Computed values

crystal  space group  case  functional  average volume per atom [Å³ per atom]  experimental value
Co2RuTa  P4/mmm  uniaxial [100] strain of +2.4%  LDA  12.3  -
FeNi2Te4  C2/m  -  PBEsol  19.2  -
HfO6Pb2Zr  P4mm  -  LDA  13.8  -
Mo3Al2C  P4132  -0.8% uniaxial strain along [111]  r2SCAN  13.4  -
ZrNb6C2N5  Imm2  -  SevenNet-0 (machine-learned potential)  11.4  -
C6H16O14  P-1  external pressure of 8 GPa  HSE06+D3  6.2  C6H16O14 (P-1) at ambient pressure: volume 7.50 Å³/atom (295 K, diffraction)
Y4PdCu2Zn  R-3m  -  vdW-DF-cx  20.5  -
Ga4InP3Sb2  Imm2  uniaxial [001] strain of -0.8%  PBEsol  24.2  -